ZnCaOS in P63mc, hexagonal
functional: r2SCAN+rVV10
lattice constant a: 3.739 Å
c lattice constant: 11.266 Å
measured: a = 3.757, c = 11.404 Å

luberoite (Pt5Se4)
functional: LAK
volume: 19.8 Å^3/atom
measured: volume 18.35 Å³/atom (diffraction)

Mn2BaSb2 in I4/mmm, tetragonal
functional: r2SCAN meta-GGA
remark: in its own antiferromagnetic order
net magnetization: 0.00 Bohr magnetons per atom

enargite-type Cu3PS4
functional: r2SCAN meta-GGA
lattice constant a: 7.221 Å
lattice parameter b: 6.285 Å
c lattice constant: 6.034 Å
measured: a = 7.289, b = 6.334, c = 6.083 Å (single crystal, 296 K, single-crystal XRD, on the paper's own axes)